Calculated properties

## tetragonal NbO4Y, at 8 GPa
SevenNet-l3i5 (machine-learned potential) results
mean atomic volume: 12.2 Å³ per atom
lab value: NbO4Y (C2/c) at ambient pressure: volume 12.22 Å³/atom (diffraction)

## Cl3CsHf (space group P6_3/mmc, No. 194)
HSE06 results
calculated electronic band gap: 0.00 eV

## Bi2LiNaSe4 (space group P2/m, No. 10)
PET-OMat-S (machine-learned potential) results
G_H: 20.06 GPa
Hill-averaged Young's modulus: 50.54 GPa
ν_VRH: 0.260
longitudinal wave velocity of the polycrystalline aggregate: 3.198 km/s
transverse acoustic velocity v_T in polycrystalline form: 1.822 km/s
elastic Debye temperature θ_D: 202.9 K

## Co4CuNb2W (space group Pmmm, No. 47)
PET-OMat-S (machine-learned potential) results
mean atomic volume: 13.1 Å³ per atom

## AlInN2 (space group C2/m, No. 12)
r2SCAN results
mean atomic volume: 10.6 Å³ per atom

## LaNbO6Sr2 (space group C2/m, No. 12)
vdW-DF2 results
remark: doubtful
electron band mass: 1.09 m_e

## AuFe2Y3 (space group P4/mmm, No. 123)
HSEsol results
remark: doubtful
mean atomic volume: 22.2 Å³ per atom

## Al2F8Hf (space group C2/m, No. 12), -2% biaxial strain in the (010) plane
HSE06 results
maximum first-shell Hf–neighbour separation r_max: 1.997 Å
out-of-plane strain ε_⊥ for the (010) orientation: 0.642 %

## LaO4Ta (space group Cmc2_1, No. 36)
PBEsol results
remark: doubtful
hole effective mass m_h* harmonically averaged over directions: 2.326 m_e

## C4O2S4 (space group P2_1/c, No. 14), at 0.5 GPa
LDA results
hole effective mass m_h* harmonically averaged over directions: 3.595 m_e

## Pb2CN2Cl2 (space group C2/m)
PBEsol results
ρ: 5.991 g/cm^3
mean NN distance: 2.087 Å
lattice constant a: 9.675 Å
b: 4.107 Å
c lattice constant: 7.407 Å
conventional unit cell angle β: 98.30 deg

## Hf3SSeTe4 (space group P3m1, No. 156), at 8 GPa
r²SCAN+D3(BJ) results
calculated electronic band gap: 0.00 eV

## AuS3SrY (space group P2_1/m, No. 11)
WC results
calculated electronic band gap: 0.21 eV

## AlCo2Si2 (space group P-3m1, No. 164), -3% biaxial strain in the (0001) plane, other dimensions held
r2SCAN results
electronic density of states near the Fermi level (within about 0.2 eV): 0.252 states/eV per atom
energy relative to the unstrained structure: 33.41 meV atom⁻¹
average in-plane stress (tensile positive): -15.80 GPa

## CN4Ta3W2 (space group P3m1, No. 156), on the lattice of Ta3Zr2CN4
PET-OMat-S (machine-learned potential) results
elastic stiffness constant C44: 129.3 GPa
ν_VRH: 0.244
longitudinal wave velocity of the polycrystalline aggregate: 5.814 km/s
transverse acoustic velocity v_T in polycrystalline form: 3.381 km/s
elastic Debye temperature θ_D: 493.1 K

## Ta3MoC4 (space group R-3m)
r²SCAN+SOC results
mean atomic volume: 10.9 Å³ per atom